r2SCAN+rVV10 run on trigonal aluminum fluoride oxide (P-3), non-spin-polarized finished: V/N = 9.7 Å3/atom
r2SCAN+U run on orthorhombic YVO3 (Pnma) finished: V/N = 11.3 Å3/atom [measured: volume 11.14 Å³/atom (diffraction)]
DFT-r2SCAN run on hexagonal Rb2LiWBr6 (P-6m2) finished: ΔHf = -1.36 eV/atom
r2SCAN+rVV10 run on rhombohedral Y2CI2 (R-3m) finished: V/N = 26.9 Å3/atom
DFT-r2SCAN run on cubic trinickel silicide (Fm-3m) finished: ΔHf = -0.35 eV/atom [measured: Ni3Si (L12, Pm-3m): formation enthalpy -148.5 kJ/mol, or -0.3848 eV/atom]
DFT-r2SCAN run on hexagonal Mo3P4 (P-6m2) finished: magnetization M = 0.00 μB per atom
r2SCAN+U+rVV10 run on NaMnCl4 (P21/c) finished: maximum local magnetic moment = 3.78 μB, magnetization = 0.34 T, energy change from FM to the most stable non-FM ordering = 2 meV per magnetic atom
DFT-r2SCAN run on rhombohedral ordered SrSe0.5S0.5 (R-3m) finished: V/N = 29.2 Å3/atom
DFT-PBE run on tetragonal CsGaSe2 (I-42d) finished: calculated minimum vertical gap between the valence and conduction bands = 1.67 eV
DFT-PBE run on monoclinic Li6CuO2(O2)4 (Cm) finished: maximum local magnetic moment = 0.34 μB, magnetization = 0.07 T, modulus of the electron spin polarization P(EF) = 31 %, energy change from FM to the most stable non-FM ordering = -2 meV per magnetic atom
DFT-r2SCAN run on orthorhombic NaNpO2(CO3) (Pmn21) finished: mass density = 5.14 g/cm³, cohesive energy of the solid = 5.87 eV/atom
DFT-r2SCAN run on orthorhombic Mn2Fe2B (Pbcm) finished: calculated Eg = 0.00 eV